{"formula": "InGaZnO4", "sg": "R3m", "case": "-0.5% biaxial strain in the (10-10) plane", "expt.": "unstrained InGaZnO4 (R-3m): band gap 3.27 eV (powder, optical gap)", "xc": "HSE06", "computed lowest direct bandgap [eV]": 2.977}
{"formula": "tetragonal AlBP₂", "sg": "P4̄m2", "case": "-1% uniaxial strain parallel to [110]", "xc": "r2SCAN0", "computed lowest direct bandgap [eV]": 2.326}
{"formula": "rhombohedral tungsten(IV) oxide", "sg": "R3m", "xc": "HSE06+D3(BJ)", "computed lowest direct bandgap [eV]": 2.343}
{"formula": "tetragonal MgCdZn₂S₄", "sg": "I4̄2m", "case": "-0.75% uniaxial strain parallel to [110]", "xc": "DD-PBE0", "computed lowest direct bandgap [eV]": 3.502}
{"formula": "orthorhombic Cu₂GeS₂Te", "sg": "Imm2", "case": "P = 12 GPa", "xc": "HSE06", "computed lowest direct bandgap [eV]": 1.626}
{"formula": "cubic Cs₃TeO₄F", "sg": "P4̄3m", "xc": "r2SCAN+D4", "computed lowest direct bandgap [eV]": 3.854}
{"formula": "triclinic GaBrI₂", "sg": "P1̄", "case": "P = 8 GPa", "xc": "HSE06+D3", "computed lowest direct bandgap [eV]": 2.349}
{"formula": "monoclinic strontium metavanadate", "sg": "C2/m", "xc": "DD-r2SCANH", "computed lowest direct bandgap [eV]": 4.875}
{"formula": "chalcopyrite ZnSiSb₂", "case": "(100) biaxial strain, ε_∥ = +1%, ε_⊥ = 0", "xc": "HSE06", "computed lowest direct bandgap [eV]": 1.158, "strain energy per atom [meV/atom]": 2.186, "average in-plane stress (σ_xx + σ_yy)/2 (tensile > 0) [GPa]": 1.238}
{"formula": "rhombohedral CdIn₄P₄S", "sg": "R3m", "xc": "PBE0", "computed lowest direct bandgap [eV]": 1.914}
{"formula": "Cu2HgSnS4", "sg": "I-42m", "case": "-2% uniaxial strain along [110]", "expt.": "unstrained Cu2HgSnS4 (I-42m): band gap 0.9 eV (powder, diffuse reflectance)", "xc": "HSE06", "computed lowest direct bandgap [eV]": 0.789}
{"formula": "monoclinic CsRbSn₂F₆", "sg": "Pm", "case": "keeping the CsRbGe₂F₆ lattice", "xc": "GW (G0W0@r2SCAN)", "computed lowest direct bandgap [eV]": 4.132}